DFT results

Os in No. 191, no spin
functional: DFT-r2SCAN
shear modulus G: 67 GPa
Young modulus: 187 GPa
expt.: Os (P63/mmc): shear modulus = 275.2 GPa (single crystal, Hill average of measured single-crystal constants), Young's modulus = 675.2 GPa (single crystal, Hill average of measured single-crystal constants)

WMo in Fd-3m
functional: DFT-r2SCAN
shear modulus G: 142 GPa
Young modulus: 367 GPa

Mg3Nb6O11 in No. 164
functional: DFT-PBE
shear modulus G: 88 GPa
Young modulus: 226 GPa

MgAgAs-type LuPtSb
functional: r2SCAN+rVV10
shear modulus G: 58 GPa
Young modulus: 150 GPa

YKrCl3 in Pm-3m
functional: r2SCAN+rVV10
shear modulus G: 22 GPa
Young modulus: 56 GPa

AgPd2SnSe4 in P-3m1
functional: DFT-r2SCAN
shear modulus G: 13 GPa
Young modulus: 36 GPa

RbCu4As2 in R-3m, no spin
functional: DFT-r2SCAN
shear modulus G: 21 GPa
Young modulus: 56 GPa

chalcopyrite CuAlSe2 in I-42d
functional: DFT-r2SCAN
shear modulus G: 32 GPa
Young modulus: 83 GPa